Task: estimate the AM05 result for rock-salt NbC (Fm-3m).
Answer: density of states within about 0.2 eV of the Fermi level 0.370 states/eV per atom, mean Fermi velocity 8.043 10⁵ m/s, Drude plasma energy (mean over directions) 7.441 eV and resistivity times mean free path, ρλ (mean over directions) 7.224 10⁻¹⁶ Ω m²

Q: What does HSE06@PBE give for a sheet of PtSnSe₂S₂ (under an in-plane biaxial strain of +4.5%)?
A: The ionization energy is 6.27 eV.

Q: What does LDA give for hexagonal delafossite ScCuO₂?
A: The volume is 12.2 Å³/atom.
When ScCuO2 (P63/mmc) is measured, the volume is 12.77 Å³/atom (100 K, diffraction).

Task: estimate the HSE06 result for wurtzite InN (P6₃mc, No. 186).
Answer: calculated band gap 0.38 eV
Experimentally, it has a band gap of 0.7 eV (300 K, direct).